orthorhombic Nb2FePtSn2 in Fdd2, point defect Tl_Sn, 1 out of 8 by r2SCAN -> largest spin moment on one atom 1.433 μB
V2Ti2O7 in C2/m, (010) surface, 12.8 Å film by HSE06 -> largest spin moment on one atom 1.676 μB
SrCuCo2F8 in Cmmm by TM -> largest spin moment on one atom 2.817 μB
CoTiO3 in R-3 by r2SCAN -> largest spin moment on one atom 2.659 μB [measured: ordered moment 3.08 μB (ilmenite, for Co, 1.5 K, neutron powder diffraction)]